wurtzite GaAs (P6$_{3}$mc) was studied in GFN1-xTB (tight binding), where its lowest zone-center optical phonon frequency (negative if imaginary) equals 46.76 cm⁻¹.
Within DFT-PBE, VTaO4 (Cmmm) (-1% biaxial strain in the (100) plane) is found to have a longest center-to-vertex distance in the V coordination polyhedron of 2.017 Å and a strain perpendicular to the (100) plane of 0.347 %.
Within DFT-PBE, KRbH$_{2}$ (P4/mmm) (remark: doubtful) is found to have an electron effective mass of 0.43 m0.
Experimentally, CsCl (halite type, Fm-3m) at ambient pressure has a density of 3.23 g/cm³ (high-temperature phase). Experimentally, CsCl (rock-salt, Fm-3m) at ambient pressure has a = 7.1 Å (high-temperature phase, above 445 C). rocksalt CsCl (Fm$\bar{3}$m) (at 1 GPa) was studied in DFT-r2SCAN, where its lattice constant a equals 6.866 Å, its ρ$_{calc}$ equals 3.454 g/cc, its mean nearest-neighbour distance equals 3.433 Å, its minimum first-shell coordination distance d$_{min}$ of Cl equals 3.433 Å, its longest center-to-vertex distance in the Cl coordination polyhedron equals 3.433 Å and its volumetric change equals -5.725 %.
Within DFT-r2SCAN, ZnCd$_{2}$Hg$_{3}$S$_{3}$Te$_{3}$ (Cm) ((001) in-plane biaxial strain of +0.5%) is found to have an average volume per atom of 29.5 Å³ per atom.
TaMoN2 (C2/m) (-0.8% uniaxial strain along [010]) was studied in DFT-PBE, where its DOS within ~0.4 eV of E$_{F}$ equals 0.382 states/eV per atom, its strain-induced change in total energy equals 0.904 meV per atom and its axial stress under uniaxial loading (tensile positive) equals -3.419 GPa.
Within MS2, gamma-TiH (P4$_{2}$/mmc) (at 5 GPa) is found to have a computed electronic band gap of 0.00 eV.
K$_{3}$NaTe$_{2}$O$_{8}$ (P$\bar{3}$m1) was studied in LAK, where its average volume per atom equals 17.0 Å³ per atom.
Experiment gives Sn (Fd-3m) a volume of 34.19 Å³/atom (diffraction). diamond cubic Sn was studied in DFT-r2SCAN, where its average volume per atom equals 35.4 Å³ per atom.
Within DFT-r2SCAN, Na2OsCl3Br3 (Fmm2) is found to have a DOS within ~0.2 eV of E$_{F}$ of 0.375 states/eV per atom, a DOS spin polarization near E$_{F}$ of -99.99 % and a largest local magnetic moment (spin contribution) of 1.517 μ_B.
Within MEAM (force field), Fe$_{2}$Co$_{2}$Ni (R3m) is found to have an average volume per atom of 11.3 Å³ per atom.
Measurements on unstrained InN (P63mc) find a volume of 15.39 Å³/atom (diffraction). wurtzite InN (P63mc) (-3% biaxial strain in the (10-10) plane) was studied in PET-OMat-S (machine-learned potential), where its average volume per atom equals 15.5 Å³ per atom.
Within PET-OMat-S+D3(BJ) (machine-learned potential), HfSnS$_{2}$Se$_{2}$ (P2/m) ((100) in-plane biaxial strain of +3%) is found to have an average volume per atom of 24.4 Å³ per atom.
Within DFT-PBEsol, monoclinic InGaO$_{3}$ ((001) in-plane biaxial strain of +0.8%) is found to have a lattice constant a of 13.10 Å, a lattice constant b of 3.259 Å, a lattice constant c of 5.990 Å, a ρ$_{calc}$ of 6.172 g/cc, a mean nearest-neighbour distance of 1.906 Å and a minimum first-shell coordination distance d$_{min}$ of In of 2.112 Å.
Within revTPSS, Ti2NbVSi8 (Pmm2) (remark: doubtful: it includes the strain energy of another functional's geometry) is found to have an E$_{form}$ of -0.59 eV/atom.
Within DFT-PBEsol, GeSiO4 (C2) is found to have a harmonic average of the effective mass of holes over crystal directions of 4.546 m0.
Within PBE0, cesium scandium iodide (CsScI4) (Cmmm) is found to have a computed electronic band gap of 3.29 eV.
Measurements on unstrained ScN (Fm-3m) find a volume of 10.94 Å³/atom (diffraction). Within PET-OMat-S (machine-learned potential), ScN (P6$_{3}$/mmc) ((0001) in-plane biaxial strain of +1.5%) is found to have an average volume per atom of 13.9 Å³ per atom.
MnFe$_{2}$Ni$_{9}$ (Cmmm) ((001)-plane biaxial strain: -1.5%, cell clamped out of plane) was studied in DFT-PBEsol, where its mean nearest-neighbour distance equals 2.422 Å, its minimum first-shell coordination distance d$_{min}$ of Ni equals 2.416 Å and its longest center-to-vertex distance in the Ni coordination polyhedron equals 2.466 Å.
Sn$_{4}$SSe$_{2}$Te (Pmm2) was studied in MACE-MPA-0 (machine-learned potential) (remark: without LO-TO splitting), where its maximum zone-center phonon frequency (no LO-TO splitting) equals 200 cm⁻¹.
W$_{3}$MoO$_{12}$ (P4) was studied in DFT-PBE (remark: doubtful), where its harmonic average of the effective mass of holes over crystal directions equals 2.628 m0.
Ba2AlTaO6 (P4/mmm) was studied in GW (G₀W₀@PBE), where its computed electronic band gap equals 2.41 eV.
InGa2As3 (I-4m2) (+2.4% biaxial strain in the (001) plane, other dimensions held) was studied in PBE+D3(BJ) (remark: without LO-TO splitting), where its maximum zone-center phonon frequency (no LO-TO splitting) equals 240 cm⁻¹.
In$_{3}$GaTe$_{4}$ (P3m1) was studied in PBE0@PBE, where its computed smallest valence-to-conduction band gap at the same k-point equals 1.328 eV.
Within RPBE, Al$_{6}$N$_{5}$P (P3m1) ((0001) in-plane biaxial strain of -1%) is found to have a DOS within ~0.4 eV of E$_{F}$ of 0.092 states/eV per atom.
VCoGe (P6$_{3}$/mmc) was studied in DFT-PBE, where its E$_{form}$ equals -0.23 eV/atom.
Within MACE-MPA-0 (machine-learned potential), FeNiGe (P6$_{3}$/mmc) ((11$\bar{2}$0) in-plane biaxial strain of +0.8%) is found to have an average volume per atom of 12.4 Å³ per atom.
Within DFT-PBE, Ga$_{2}$AlP$_{2}$As (P3m1) ([1$\bar{1}$00] axis strained uniaxially by +2%) is found to have a strain-induced change in total energy of 3.106 meV per atom and an axial stress under uniaxial loading (tensile positive) of 2.313 GPa.
Within SCAN, Ti$_{2}$AgCu (P4mm) is found to have an average volume per atom of 15.3 Å³ per atom.
Within PET-OMat-S (machine-learned potential), Ge3Sn3N8 (C2) is found to have a Debye temperature from elastic constants of 462.2 K.
Within DFT-PBE, Ti$_{7}$CN$_{6}$ (R$\bar{3}$m) is found to have a lattice constant a of 3.013 Å, a lattice constant c of 51.68 Å, a ρ$_{calc}$ of 5.285 g/cc, a mean nearest-neighbour distance of 2.125 Å, a minimum first-shell coordination distance d$_{min}$ of N of 2.123 Å and a longest center-to-vertex distance in the N coordination polyhedron of 2.158 Å.
HfZrGe$_{2}$S$_{8}$ (P422) was studied in DFT-PBE (remark: doubtful: it includes the strain energy of another functional's geometry), where its E$_{form}$ equals -0.80 eV/atom.